First-principles data

Crystal & Symmetry & Case & Method & Remark & Result & measured \\
\hline
RbAu4In6 & P-6m2 & - & DFT-r2SCAN & - & density of states within about 0.4 eV of the Fermi energy 0.316 states/eV per atom & - \\
monoclinic RuCuAl$_{4}$ & P2$_{1}$/m, monoclinic & - & DFT-r2SCAN & - & density of states within about 0.4 eV of the Fermi energy 0.386 states/eV per atom & - \\
orthorhombic NiCo$_{3}$Si$_{8}$ & Cmmm, orthorhombic & (010) in-plane biaxial strain of -1.6% & DFT-PBE & - & density of states within about 0.4 eV of the Fermi energy 0.265 states/eV per atom; strain energy 4.150 meV atom⁻¹; average of the two in-plane principal stresses (tension taken as positive) -3.332 GPa & - \\
rhombohedral Nb$_{3}$Mo$_{3}$Co$_{7}$ & R3m, rhombohedral & -2% uniaxial deformation along [0001] & DFT (LDA) & - & density of states within about 0.4 eV of the Fermi energy 1.157 states/eV per atom; strain energy 7.298 meV atom⁻¹; uniaxial stress σ (positive in tension) -9.258 GPa & - \\
B2NSb & Imm2 & - & rev-vdW-DF2 & - & density of states within about 0.4 eV of the Fermi energy 0.230 states/eV per atom & - \\
monoclinic Zr$_{3}$NbMo$_{2}$N$_{6}$ & Cm, monoclinic & - & DFT-PBEsol & - & density of states within about 0.4 eV of the Fermi energy 0.319 states/eV per atom & - \\
trigonal TaNbN$_{2}$ & P3m1, trigonal & - & rSCAN & - & density of states within about 0.4 eV of the Fermi energy 0.168 states/eV per atom & - \\
trigonal Ag$_{5}$SnPbO$_{6}$ & P312, trigonal & ε = -2.25% along [11-20], all other strain components zero & RPBE & - & density of states within about 0.4 eV of the Fermi energy 0.125 states/eV per atom & - \\
rhombohedral Zr$_{2}$CN & R-3m, rhombohedral & - & DFT-r2SCAN & - & density of states within about 0.4 eV of the Fermi energy 0.243 states/eV per atom; configurational energy (P-3m1 ordering taken as zero) -34.19 meV atom⁻¹ & - \\
trigonal Co$_{11}$Pd$_{3}$ & P3m1, trigonal & (0001) in-plane biaxial strain of -2.4% & DFT-PBEsol & - & density of states within about 0.4 eV of the Fermi energy 0.880 states/eV per atom; DOS spin polarization near E$_{F}$ -59.05 %; highest spin magnetic moment among all atomic sites 1.815 μB; average of the two in-plane principal stresses (tension taken as positive) -13.05 GPa & - \\
hexagonal YCo$_{4}$B & P6/mmm, hexagonal & ferromagnetic & DFT-PBE & - & density of states within about 0.4 eV of the Fermi energy 1.142 states/eV per atom; DOS spin polarization near E$_{F}$ -58.04 %; highest spin magnetic moment among all atomic sites 1.659 μB & YCo4B (P6/mmm): ordered moment = 1.6 μB (powder, for Co, neutron diffraction) \\
rhombohedral AgMo$_{3}$ & R-3m, rhombohedral & - & DFT-PBE & - & density of states within about 0.4 eV of the Fermi energy 1.169 states/eV per atom; maximum phonon frequency at Γ (simulation cell) 204.5 cm⁻¹ & - \\
trigonal Pb$_{2}$Si$_{4}$CGe$_{5}$ & P3m1, trigonal & - & DFT (LDA) & - & density of states within about 0.4 eV of the Fermi energy 0.337 states/eV per atom & - \\
hexagonal Co$_{8}$SiGe$_{3}$ & P-6m2, hexagonal & at p = 5 GPa & WC & - & density of states within about 0.4 eV of the Fermi energy 1.216 states/eV per atom & - \\
monoclinic Ta$_{2}$VC$_{3}$ & C2/c, monoclinic & shear strain of +3.38% between the [100] and [010] directions & DFT (LDA) & - & density of states within about 0.4 eV of the Fermi energy 0.439 states/eV per atom & - \\
tetragonal ScHf$_{3}$Al$_{12}$ & P4mm, tetragonal & -3% uniaxial deformation along [001] & DFT-PBEsol & - & density of states within about 0.4 eV of the Fermi energy 0.311 states/eV per atom & - \\
trigonal Si$_{2}$C & P3m1, trigonal & - & DFT-r2SCAN & - & density of states within about 0.4 eV of the Fermi energy 0.140 states/eV per atom & - \\
Al4HfZrC5 & R3m & -2.4% biaxial strain in the (0001) plane & DFT-PBEsol & - & density of states within about 0.4 eV of the Fermi energy 0.155 states/eV per atom; strain energy 21.46 meV atom⁻¹; average of the two in-plane principal stresses (tension taken as positive) -12.63 GPa & - \\
tetragonal Zr$_{3}$Hf$_{2}$Se$_{10}$ & I4/mmm, tetragonal & at p = 1.5 GPa & r2SCAN+rVV10 & doubtful & density of states within about 0.4 eV of the Fermi energy 0.302 states/eV per atom & - \\
hexagonal Nb$_{2}$S$_{3}$Se & P-6m2, hexagonal & P3m1 ordering, 15% unlike pairs & PBE+D3(BJ) & doubtful & density of states within about 0.4 eV of the Fermi energy 0.691 states/eV per atom & - \\
WTaO4 & P-421m & on the lattice of WIrO4 & DFT-r2SCAN & - & density of states within about 0.4 eV of the Fermi energy 0.369 states/eV per atom & - \\
trigonal La$_{3}$Ti$_{2}$AlO$_{9}$ & P-3m1, trigonal & - & DFT-PBE & - & density of states within about 0.4 eV of the Fermi energy 0.389 states/eV per atom; DOS spin polarization near E$_{F}$ 12.60 %; highest spin magnetic moment among all atomic sites 0.327 μB & - \\
trigonal MnFe$_{2}$Ni$_{9}$ & P-3m1, trigonal & (0001) in-plane biaxial strain of +3% & DFT-PBEsol & - & density of states within about 0.4 eV of the Fermi energy 0.856 states/eV per atom; DOS spin polarization near E$_{F}$ -39.53 %; highest spin magnetic moment among all atomic sites 3.279 μB; strain energy 24.76 meV atom⁻¹; average of the two in-plane principal stresses (tension taken as positive) 11.49 GPa & - \\
spinel LiTi$_{2}$O$_{4}$ & Fd-3m, cubic & (001) in-plane biaxial strain of +1.5% & DFT-PBEsol & - & density of states within about 0.4 eV of the Fermi energy 0.338 states/eV per atom; strain energy 2.735 meV atom⁻¹; average of the two in-plane principal stresses (tension taken as positive) 3.020 GPa & - \\
cubic MnGa$_{4}$ & Im-3m, cubic & +3% uniaxial deformation along [111] & DFT-PBE & - & density of states within about 0.4 eV of the Fermi energy 0.356 states/eV per atom; highest spin magnetic moment among all atomic sites 1.259 μB; strain energy 6.761 meV atom⁻¹; uniaxial stress σ (positive in tension) 4.110 GPa & unstrained MnGa4 (cubic PtHg4 type, Im-3m): ordered moment = 0.8 μB (for Mn, 1.5 K, neutron powder diffraction) \\
HfTi2N3 & C2/m & +3% biaxial strain in the (001) plane & DFT-PBEsol & - & density of states within about 0.4 eV of the Fermi energy 0.402 states/eV per atom; average of the two in-plane principal stresses (tension taken as positive) 15.06 GPa & - \\
NbTi3O8 & C2/m & -2.4% biaxial strain in the (001) plane & LAK & doubtful & density of states within about 0.4 eV of the Fermi energy 0.326 states/eV per atom & - \\
ZrSnH2 & Pmm2 & - & TPSS & - & density of states within about 0.4 eV of the Fermi energy 0.346 states/eV per atom & - \\
orthorhombic ReAl$_{6}$ & Cmcm, orthorhombic & +0.8% uniaxial deformation along [100] & TPSS & - & density of states within about 0.4 eV of the Fermi energy 0.244 states/eV per atom & - \\
orthorhombic W$_{3}$ZrSe$_{8}$ & Pmm2, orthorhombic & - & DFT-PBEsol & - & density of states within about 0.4 eV of the Fermi energy 0.323 states/eV per atom & - \\
cubic CoCr$_{2}$O$_{4}$ & Fd-3m, cubic & - & rSCAN & doubtful: a missing or small moment may come from starting with too little spin, or none & density of states within about 0.4 eV of the Fermi energy 1.113 states/eV per atom & - \\
monoclinic Ti$_{3}$VSi$_{8}$ & Cm, monoclinic & - & DFT (LDA) & - & density of states within about 0.4 eV of the Fermi energy 0.388 states/eV per atom & - \\